Formula & Space group & System & Method & Remark & Result & lab value \\
\hline
CdZn3Se3Te & R3m & - & PBEsol & - & hole mass (harmonic mean over directions) 0.199 m_e; shear modulus (Hill average) 22.99 GPa; Young's modulus (Hill average) 60.81 GPa; elastic constant C11 94.54 GPa; elastic constant C12 43.20 GPa & - \\
HgZn₅Te₆ & P3m1 & - & PET-MAD-S 1.6+D3(BJ) (machine-learned potential) & - & formation energy -0.49 eV/atom & - \\
KTaO3 & R-3 & - & PBEsol & - & lowest optical phonon at the zone centre (negative if imaginary) 94.96 cm⁻¹; mean lattice thermal conductivity at 300 K 3.967 W/(m K); lattice thermal conductivity across the c axis at 300 K 5.024 W/(m K); lattice thermal conductivity along the c axis at 300 K 1.853 W/(m K); mean lattice thermal conductivity at 300 K with a single isotope of each element 3.972 W/(m K) & KTaO3 (Pm-3m): thermal conductivity = 13.1 W/(m K) (300 K), thermal conductivity = 13.4 W/(m K) (300 K, 3-omega) \\
ordered Mg₀.₂₅Hg₀.₇₅Se₀.₂₅Te₀.₇₅ & R3m & -1.6% isotropic strain within the (0001) plane & PET-OMat-S (machine-learned potential) & - & lowest optical phonon at the zone centre (negative if imaginary) 17.13 cm⁻¹ & - \\
ordered Sn₁.₅GeSi₀.₅N₄ & R3m & - & r2SCAN & doubtful: two programs disagree under PBEsol & formation energy -0.01 eV/atom & - \\
Ti₆Al₂O & Fm-3m & - & LDA & - & lowest optical phonon at the zone centre (negative if imaginary) 173.0 cm⁻¹ & - \\
SnGe & P3m1 & at 4.5 GPa & LDA & - & lowest optical phonon at the zone centre (negative if imaginary) 33.91 cm⁻¹ & - \\
ordered AgSn₀.₅Ge₀.₅As & P1 & - & PBEsol & - & density 6.862 g/cm³; mean distance to the nearest neighbour 2.511 Å; lattice constant a 4.789 Å; lattice constant b 4.881 Å; lattice constant c 6.584 Å; mean distance from the Ag site to its 4 nearest neighbours 2.577 Å & - \\
PtPdTe₃S & Cm & - & HSE06+D3(BJ) & - & volume 21.1 Å³/atom & - \\
RbMgRhCl₆ & P312 & - & r2SCAN & - & lowest optical phonon at the zone centre (negative if imaginary) 57.39 cm⁻¹; mean electronic relative permittivity 2.931; long-wavelength refractive index (mean over directions) 1.712; birefringence (extraordinary less ordinary index) -0.172 & - \\
CdZn3S2Se2 & Cmm2 & - & PBEsol & - & lowest optical phonon at the zone centre (negative if imaginary) 58.58 cm⁻¹ & - \\
IrGe & Pnma & - & r2SCAN & - & density of states within about 0.4 eV of the Fermi level 0.481 states/eV per atom & - \\
Mg₆SeTe₅ & R3 & - & PET-OMat-S (machine-learned potential) & - & volume 33.1 Å³/atom & - \\
RbNbS₃ & Cmc2₁ & - & PET-OMat-S (machine-learned potential) & without LO-TO splitting & highest zone-center phonon 442 cm-1 & - \\
Li₃TaO₄ & C2/m & -1% isotropic strain within the (001) plane & DSH & - & calculated smallest direct gap 5.483 eV & unstrained Li3TaO4 (alloy, Fm-3m): smallest direct gap = 4.95 eV (diffuse reflectance) \\
CdAlGaSe3Te & P1 & - & PBEsol & - & hole mass (harmonic mean over directions) 0.318 m_e; shear modulus (Hill average) 18.92 GPa; Young's modulus (Hill average) 47.99 GPa; highest zone-centre vibration of the computed cell 356.1 cm⁻¹; energy of mixing from CdGa2Se3Te and CdAl2Se3Te in the P1 structure 2.807 meV/atom; Poisson's ratio (Hill average) 0.268 & - \\
RbNaCdF₆ & P312 & [11-20]–[0001] shear strain: +4.5% & CHGNet 0.3.0 (machine-learned potential) & without LO-TO splitting & highest zone-center phonon 322 cm-1 & - \\
TaAgCu₂ & P4/mmm & - & LDA & - & formation energy 0.11 eV/atom & - \\
SrV₂O₆ & C2/m & - & GAM & - & formation energy -2.24 eV/atom & - \\
rhombohedral Al₄C₃ & - & -1% isotropic strain within the (10-10) plane & r2SCAN & - & energy relative to the unstrained cell 2.795 meV/atom; mean in-plane stress, positive in tension -3.956 GPa & - \\
LuZrGe₄ & Pm & - & r2SCAN & - & density of states within about 0.2 eV of the Fermi level 0.273 states/eV per atom & - \\
TiNbSi₂ & C2/m & - & r2SCAN & - & volume 15.2 Å³/atom & - \\
SnSi5C6 & Pmm2 & - & PET-OMAD-S (machine-learned potential) & without LO-TO splitting & highest zone-center phonon 872 cm-1 & - \\
Sc₃LuO₆ & P3m1 & - & r2SCAN & - & electron effective mass 1.10 m_e & - \\